Calculated properties

Task: estimate the HSE06 result for Ag2 Hg1 S1 Se3 Si1 (space group Cm).
Answer: computed energy band gap 1.1 eV

Q: What does HSE06 give for Pt2 S4 Te2 W1 (space group C2/m) (remark: doubtful: a missing or small moment may come from starting with too little spin, or none)?
A: The computed energy band gap is 0.0 eV.

Task: estimate the LDA result for α-SnS (under biaxial strain of -1.6% in the (001) plane).
Answer: computed energy band gap 0.9 eV
Experimentally, unstrained SnS (orthorhombic (GeS-type, Pnma)) has a band gap of 1.09 eV (single crystal, 300 K, optical absorption).

Q: What does HSE06 give for O1 Zn1 (space group P3m1)?
A: The computed energy band gap is 2.4 eV.
Measurements on O1 Zn1 (P63mc) find a band gap of 3.3 eV (298 K).